Computed values

Zn7Mo (Fm-3m, #225) by r2SCAN meta-GGA → cell volume per atom 14.3 Å³ per atom
ZrSr2O4 (P42/ncm, #138) by r2SCAN meta-GGA → cell volume per atom 15.4 Å³ per atom
HfTa2 (P63/mmc) by r2SCAN meta-GGA → cell volume per atom 19.7 Å³ per atom
Cu3La4Sb8 (I-42m, #121) by r2SCAN meta-GGA → cell volume per atom 26.5 Å³ per atom
Ag2Mg2TeO6 (C2/m) by r2SCAN meta-GGA → cell volume per atom 13.8 Å³ per atom
ZrHf4C4 (P-1, #2) by r2SCAN meta-GGA → cell volume per atom 14.0 Å³ per atom
Bi2La4O9 (P1, #1) by HSE06 hybrid DFT → cell volume per atom 19.9 Å³ per atom
In6Si2O7 (P-3, #147) by r2SCAN meta-GGA → cell volume per atom 19.3 Å³ per atom
Bi3SbSe6 (P21/m, #11) by r2SCAN+rVV10 → cell volume per atom 28.2 Å³ per atom
Ag7Na6 (R-3m, #166) by r2SCAN+rVV10 → cell volume per atom 21.5 Å³ per atom
ordered BaSr1.5Ca0.5MgSi2O8 (P3m1, #156) by r2SCAN meta-GGA → cell volume per atom 12.9 Å³ per atom
Sc4C5 (Pbam, #55) by r2SCAN meta-GGA → cell volume per atom 12.8 Å³ per atom
double perovskite Ba2MgWO6 (Fm-3m) by HSE06 hybrid DFT → cell volume per atom 13.3 Å³ per atom [lab value: volume 13.35 Å³/atom (diffraction)]
Ba2NdSbO6 (R-3) by r2SCAN+rVV10 → cell volume per atom 15.7 Å³ per atom [lab value: Ba2NdSbO6 (Fm-3m): volume 15.59 Å³/atom (diffraction)]
Mo3ZrN4 (Pm-3m, #221) by r2SCAN meta-GGA → cell volume per atom 10.8 Å³ per atom
BiGa2Sc5 (I4/mcm, #140) by r2SCAN meta-GGA → cell volume per atom 22.0 Å³ per atom